{"compound": "ordered Al0.25Ga0.75Sb", "space_group": "No. 215", "method": "SevenNet-l3i5 (machine-learned potential)", "volume [Å^3/atom]": 29.7}
{"compound": "LaO8Ta2Y", "space_group": "No. 3", "system": "neutral oxygen vacancy (site 4 of 4), 24 atoms per supercell", "method": "PBE", "average displacement of first-nearest-neighbor atoms away from the defect site [Å]": -0.035, "maximum atomic displacement in the host lattice [Å]": 0.161}
{"compound": "B2 MnPd", "method": "PBEsol", "a-axis length [Å]": 3.069, "mass per unit volume [g cm⁻³]": 9.267, "average nearest-neighbor distance ⟨dNN⟩ [Å]": 2.658, "mean interatomic distance between palladium and its 8 nearest neighbouring atoms [Å]": 2.658, "experiment": "a = 3.15 Å (diffraction)"}
{"compound": "Al5LiO8", "space_group": "No. 53", "system": "neutral oxygen vacancy (site 2 of 3), pure-element reservoirs, 28-atom supercell", "method": "SevenNet-0 (machine-learned potential)", "ΔEf [eV]": 7.74}